AuSn (Pnma, No. 62) / SevenNet-0 (machine-learned potential) / formation energy from the elements -0.18 eV/atom [observed: AuSn (hexagonal, P63/mmc): formation enthalpy -30.5 kJ/mol (298 K)]
SnSi2 (P3m1, No. 156), (0001)-plane biaxial strain: +2.4% / N12 / volume 24.8 A^3/atom
BaSrZn (P4/mmm, No. 123) / DFT-PBEsol / volume 37.8 A^3/atom
Zr2Pt2GaAs (I-42d, No. 122) / DFT-PBEsol (remark: doubtful) / static dielectric constant 22.1
Pt2CoAl3 (P4/mmm, No. 123), -0.75% uniaxial deformation along [110] / DFT-HSE06 / calculated band gap Eg 0.00 eV
NaBO2 (I-42d, No. 122) / MACE-MPA-0 (machine-learned potential) / elastic constant C44 115.5 GPa / Poisson's ratio (Hill) 0.247 / isotropic aggregate VP 9.451 km s⁻¹ / transverse sound velocity vt of the polycrystalline aggregate 5.476 km s⁻¹ / Debye temperature (elastic) 876.8 K
Mg2Al2S3Te2 (P-3m1, No. 164), (0001)-plane biaxial strain: -1.6% / rVV10 / calculated minimum direct band gap 2.552 eV
MoNiSi2 (Cm, No. 8) / DFT-r2SCAN / calculated band gap Eg 0.00 eV
Ba2CaBi2 (P-3m1, No. 164) / PET-OMAD-S (machine-learned potential) / Debye temperature (elastic) 126.0 K
Y3GaO6 (Cmc21), at 12 GPa / PBEsol0 / calculated band gap Eg 6.33 eV [observed: Y3GaO6 (Cmc21) at ambient pressure: band gap 5.49 eV (powder, UV-visible absorption)]
AgFeO2 (I-42d, No. 122) / DFT (LDA) / calculated minimum direct band gap 0.652 eV [observed: AgFeO2 (3-layer polytype, R-3m): optical gap 1.82 eV (powder, diffuse reflectance)]
LaNi3Cu2 (P6/mmm, No. 191), (0001)-plane biaxial strain: -1.2% / DFT-HSE06 (remark: without LO-TO splitting) / highest optical phonon frequency at Γ 285 cm^-1
MgNaAgSnS4 (I-4, No. 82), +1.6% uniaxial deformation along [001] / DFT-r2SCAN / calculated minimum direct band gap 1.927 eV
Ca2MgIn3Zn4 (C222, No. 21) / DFT-r2SCAN / density of states within about 0.4 eV of the Fermi energy 0.387 states/eV per atom / frequency of the highest optical mode at Γ in the computed cell 248.2 cm^-1
SrIrGe2 (R-3m, No. 166), (0001)-plane biaxial strain: +0.75% / DFT-HSE06 / density of states within about 0.2 eV of the Fermi energy 0.527 states/eV per atom / ⟨vF⟩ 4.752 10⁵ m/s / total energy per atom referenced to zero strain 1.751 meV atom⁻¹ / average in-plane normal stress (+ tensile, − compressive) 1.555 GPa
Mg3VRh4 (P4/mmm, No. 123) / DFT-PBEsol / formation energy from the elements -0.47 eV/atom
Pb5STe4 (C2/m) / DFT-HSE06 / calculated minimum direct band gap 1.093 eV
Zr3MnO (Pm-3m, No. 221), -3% strain along [110], no Poisson relaxation / r²SCAN+rVV10 / total magnetic moment per atom 0.55 μB/atom
KNa2ZnH5 (Immm, No. 71) / DFT-r2SCAN (remark: without LO-TO splitting) / highest optical phonon frequency at Γ 1263 cm^-1
Ti4Fe (I4/m, No. 87), under 3 GPa pressure / EAM (force field) / volume 15.8 A^3/atom
Li5AlO4 (P2/m) / GW (G0W0@r²SCAN) / calculated band gap Eg 8.03 eV
NiAlSb (F-43m, No. 216) / PET-OMat-S (machine-learned potential) / K0 98 GPa
Nb5Ni (Cmmm, No. 65), (001)-plane biaxial strain: +1% / DFT-PBEsol / volume 16.5 A^3/atom [observed: unstrained Nb5Ni (Fd-3m): volume 16.44 Å³/atom (diffraction)]
Sc2ZrPt3 (Immm, No. 71) / DFT-r2SCAN / density of states within about 0.2 eV of the Fermi energy 0.499 states/eV per atom
Ni6Cu2C (Fm-3m, No. 225) / PET-OMat-S (machine-learned potential) / isotropic aggregate VP 5.837 km s⁻¹ / transverse sound velocity vt of the polycrystalline aggregate 2.896 km s⁻¹ / Debye temperature (elastic) 441.8 K
TaMo3Ni2 (Fmm2) / DFT-r2SCAN (remark: without LO-TO splitting) / highest optical phonon frequency at Γ 340 cm^-1
Cs2MoOCl5 (I4mm, No. 107) / DFT-r2SCAN / harmonic average of the effective mass of holes over crystal directions 2.909 mₑ / maximum atom-resolved spin moment 0.481 μ_B
ordered Ba0.5Sr0.5F2 (P4/mmm, No. 123), SL with (m, n) = (1, 1) / DFT-PBEsol / formation energy from the elements -3.93 eV/atom
LaZr5Al4 (P4/mmm, No. 123) / DFT-PBEsol / mass density 5.777 g/cc / nearest-neighbor distance averaged over all atoms 2.960 Å / lattice constant a 3.052 Å / c-axis length 21.69 Å / mean first-shell distance at the Zr site 2.956 Å
InAl2As2Sb (Cm, No. 8) / DFT-r2SCAN / mass density 4.561 g/cc / nearest-neighbor distance averaged over all atoms 2.536 Å / lattice constant a 18.43 Å / cell parameter along the b axis 4.226 Å / c-axis length 8.473 Å / lattice angle β of the conventional cell 103.7 degrees
Mg4SSe3 (Pm-3m) / DFT (LDA) / volume 18.9 A^3/atom
NaCdAs (P-6m2, No. 187) / DFT-r2SCAN / mass density 4.408 g/cc / nearest-neighbor distance averaged over all atoms 2.867 Å / lattice constant a 4.459 Å / c-axis length 4.600 Å / mean Cd-site bond distance (CN = 3) 2.575 Å